DFT results

Within WC, a (110) slab of Ti$_4$PtZn intermetallic (#123) (t$_{film}$ = 8.8 Å) is found to have a theoretical E$_g$ of 0.00 eV.
Measurements on UO3 (P-3m1) find a band gap of 2.26 eV (film, UV-vis spectroscopy). Within DFT-HSE06, the (10-10) surface of alpha-UO3 (P-3m1) (19.5 Å film) (remark: doubtful) is found to have a theoretical E$_g$ of 3.03 eV.
A film, in (100) orientation, of LaZn$_2$GaAl intermetallic (approximately 10 Å in thickness, {100}-oriented with respect to the parent tetragonal axes) was studied in DFT-HSE06, where its theoretical E$_g$ equals 0.00 eV.
the ordered Zr$_{0.4}$Ti$_{0.6}$N (010) surface (#71) (t$_{film}$ = 6.6 Å) was studied in HISS, where its theoretical E$_g$ equals 0.00 eV.